Q: What does DFT (PBE) give for NiRu (P4/mmm)?
A: The cell volume per atom is 12.4 Å³ per atom.

Q: What does RPBE give for BrCaCsI2 (Pmmm) (+1% biaxial strain parallel to (001))?
A: The cell volume per atom is 48.9 Å³ per atom.

Task: estimate the DFT-LDA result for Bi2Pb2Te5 (P-3m1).
Answer: cell volume per atom 33.1 Å³ per atom

Q: What does DFT (PBEsol) give for KCo2Al9 (P6/mmm)?
A: The cell volume per atom is 17.5 Å³ per atom.

Task: estimate the SevenNet-0 (machine-learned potential) result for Co3Fe5 (Cmmm) (+1.5% biaxial strain parallel to (001)) (remark: doubtful: it relaxed to a cell whose proportions differ from the given one's by over 8%).
Answer: cell volume per atom 11.5 Å³ per atom

Q: What does GFN1-xTB (tight binding) give for Ge7Si (P-43m)?
A: The cell volume per atom is 24.0 Å³ per atom.

Experiment gives unstrained Ba2MgWO6 (Fm-3m) a volume of 13.32 Å³/atom (diffraction).
Q: What does DFT (PBEsol) give for double perovskite Ba2MgWO6 (Fm-3m) (-1.6% biaxial strain in the (001) plane)?
A: The cell volume per atom is 12.9 Å³ per atom.

Experimentally, unstrained ZrSiO4 (I41/amd) has a volume of 10.94 Å³/atom (diffraction).
Q: What does rigid-ion Morse (force field) give for ZrSiO4 (P63mc) (+1% biaxial strain in the (0001) plane)?
A: The cell volume per atom is 24.6 Å³ per atom.

Task: estimate the DFT (PBEsol) result for CoNi3Si4 (R3) (-1% biaxial strain in the (0001) plane).
Answer: cell volume per atom 10.8 Å³ per atom

Task: estimate the DFT (PBE) result for lead zirconate titanate 50/50 (I4mm) (-1% [100] uniaxial strain).
Answer: cell volume per atom 14.2 Å³ per atom

Q: What does SevenNet-0 (machine-learned potential) give for AsAuSSe (R3m) (3 GPa)?
A: The cell volume per atom is 22.9 Å³ per atom.

Task: estimate the EAM (force field) result for FeNiPdPt (R3m) (-2% biaxial strain parallel to (10-10)).
Answer: cell volume per atom 12.8 Å³ per atom

Task: estimate the PET-OMAD-S (machine-learned potential) result for CuPtSc2V2 (P4/mmm) (12 GPa) (remark: doubtful: it relaxed to a cell whose proportions differ from the given one's by over 8%).
Answer: cell volume per atom 14.6 Å³ per atom

Q: What does SevenNet-0 (machine-learned potential) give for Mg2O5Zn3 (Imm2)?
A: The cell volume per atom is 12.4 Å³ per atom.

Task: estimate the DFT (PBE) result for GeHgLi4O4 (C2/m) (6 GPa).
Answer: cell volume per atom 10.5 Å³ per atom

Task: estimate the DFT (PBEsol) result for BaCuTiO4 (I4mm) (at 2 GPa).
Answer: cell volume per atom 12.3 Å³ per atom

Task: estimate the DFT (PBE) result for AuSbSe5Sn2 (P3m1).
Answer: cell volume per atom 26.2 Å³ per atom

Task: estimate the DFT (PBEsol) result for Co10Pt5Ni (Pm).
Answer: cell volume per atom 12.1 Å³ per atom

When unstrained NbPd3 (I4/mmm) is measured, the volume is 14.90 Å³/atom (diffraction).
Task: estimate the DFT (PBE) result for D022 NbPd3 (-1.2% biaxial strain parallel to (100)).
Answer: cell volume per atom 15.5 Å³ per atom

Task: estimate the PET-OMat-S (machine-learned potential) result for HfO4Sn (P-4m2).
Answer: cell volume per atom 11.7 Å³ per atom

Task: estimate the PET-MAD-S 1.6 (machine-learned potential) result for CN3Nb4 (P-3m1) (-1.6% biaxial strain parallel to (11-20)).
Answer: cell volume per atom 10.6 Å³ per atom

Task: estimate the PBE+D3(BJ) result for HNaO6P2 (R32).
Answer: cell volume per atom 7.4 Å³ per atom

Q: What does MACE-MPA-0 (machine-learned potential) give for HfO6Sr2Zr (P4mm)?
A: The cell volume per atom is 14.6 Å³ per atom.

As measured, MgSiO3 (R-3) has a volume of 8.75 Å³/atom (diffraction).
Task: estimate the PW91 result for akimotoite (magnesium metasilicate) (R-3).
Answer: cell volume per atom 9.1 Å³ per atom